Computed values

formula  symmetry  system  method  remark  result  expt.
NbIrSi2  Pmc21  -  r²SCAN  -  density 9.767 g/cm³; mean distance to the nearest neighbour 2.414 Å; lattice constant a 3.954 Å; lattice constant b 4.653 Å; lattice constant c 6.308 Å; mean distance from the Nb site to its 7 nearest neighbours 2.607 Å  -
Al1 Ga1 In2 Se4  I-42m  -  HISS  without LO-TO splitting  highest zone-center phonon 387 cm-1  -
C1 Ge2 Pb1 Si2  P3m1  +3% biaxial strain in the (11-20) plane  GGA-PBEsol  without LO-TO splitting  highest zone-center phonon 687 cm-1  -
Nb1 Pt2 Rh2 V1 Zn2  C222  -  GGA-PBEsol  doubtful: it relaxed to a cell whose proportions differ from the given one's by over 8%  energy of mixing from NbRhPtZn and VRhPtZn in the I-4m2 structure 4.900 meV/atom; Poisson's ratio (Hill average) 0.337; longitudinal speed of sound in a polycrystal 5.217 km/s; transverse speed of sound in a polycrystal 2.587 km/s; elastic Debye temperature 357.7 K  -
Hf1 In2 Mg1 O6  R3  -4.5% uniaxial strain along [11-20]  DFT-LDA  -  theoretical smallest direct gap 2.592 eV  -
Fe1 La1 O6 Sr2  Fm-3m  on the lattice of Ba2LaFeO6  r2SCANh  -  magnetic moment 0.30 μB/atom  -
O6 Pb2 Sc1 Ta1  Amm2  -  TASK  -  hole mass (harmonic mean over directions) 0.687 m_e  -
LiMgP  P63mc  -  PET-OMat-S (machine-learned potential)  -  volume 18.2 Å³/atom  -
β-molybdenum diboride  R-3m  -  GGA-PBEsol  -  lowest optical phonon at the zone centre (negative if imaginary) 193.9 cm⁻¹  -
Ag1 Cd1 Y2  P4/mmm  +2.4% biaxial strain in the (001) plane, other dimensions held  r²SCAN  -  mean distance to the nearest neighbour 3.216 Å; shortest distance from Ag to its first shell of neighbours 3.193 Å; longest distance from Ag to its first shell of neighbours 3.193 Å  -
α-zinc pyrovanadate  C2/c  +2.25% shear strain between [010] and [100]  GGA-PBEsol  -  lowest optical phonon at the zone centre (negative if imaginary) 72.47 cm⁻¹; mean electronic relative permittivity 4.478; long-wavelength refractive index (mean over directions) 2.116  -
face-centered cubic iridium  -  -  r²SCAN  -  electron-phonon coupling constant λ 0.425; electrons' mean free path at 300 K 8.621 nm  electron–phonon coupling constant 0.34 (by McMillan's formula, inverted McMillan formula from Tc and the Debye temperature)